DFT results

With rVV10, we obtain for ZnCu2Mg3O6 (Pm, #6) (remark: doubtful) a largest on-site spin moment of 0.109 Bohr magnetons.

With LAK, we obtain for NiCu2SiO4 (P2/m, #10) ([001] axis strained by +1.6%, remaining dimensions unchanged) a largest on-site spin moment of 1.650 Bohr magnetons.

With r2SCAN, we obtain for FeMgF6 (R-3, #148) a largest on-site spin moment of 3.391 Bohr magnetons.

Calculations on CrSiTe3 (R-3, #148) (uniaxial [1-100] strain of +2.4%) with HSE06+D3(BJ) yield a largest on-site spin moment of 3.377 Bohr magnetons. As measured, unstrained CrSiTe3 (layered rhombohedral, R-3) has an ordered moment of 2.86 μB (single crystal, for Cr, 2 K, dc magnetization).

Calculations on LiSrCuF6 (P312) (+1.5% uniaxial strain along [1-100]) with HSE06 yield a largest on-site spin moment of 1.313 Bohr magnetons, an E(ε) − E(0) of 0.545 meV per atom and a longitudinal stress in uniaxial tension (+) or compression (−) of 0.874 GPa.

With r2SCAN, we obtain for CdMnIn2F6 (Fm-3m, #225) (remark: not the ground state) a largest on-site spin moment of 4.388 Bohr magnetons.

Calculations on MnAgO2 (C2/m, #12) ((100)-plane biaxial strain: +1%) with r2SCAN (remark: not the ground state) yield a largest on-site spin moment of 3.490 Bohr magnetons, an E(ε) − E(0) of 1.564 meV per atom and a mean in-plane normal stress in the tension-positive convention of 2.002 GPa.

With HSE06, we obtain for ReCaF6 (R-3m, #166) (lattice fixed to that of SrReF6) a largest on-site spin moment of 1.849 Bohr magnetons.

Calculations on MnFr2I2Cl4 (I4/mmm, #139) (+1% (001) biaxial strain, out-of-plane dimension fixed) with r2SCAN yield a largest on-site spin moment of 3.236 Bohr magnetons, an E(ε) − E(0) of 0.954 meV per atom and a mean in-plane normal stress in the tension-positive convention of 0.315 GPa.

Calculations on VSrF6 (R-3m, #166) with PBEsol+SOC yield a largest on-site spin moment of 0.941 Bohr magnetons and a magnitude of the largest atomic orbital magnetic moment of 0.168 Bohr magnetons.

Calculations on MoCs2F5 (P4/mmm, #123) ((001)-plane biaxial strain: +1.5%) with LDA (remark: not the ground state) yield a largest on-site spin moment of 2.523 Bohr magnetons.

With r2SCAN, we obtain for ScGdO2 (R-3m, #166) a largest on-site spin moment of 6.870 Bohr magnetons.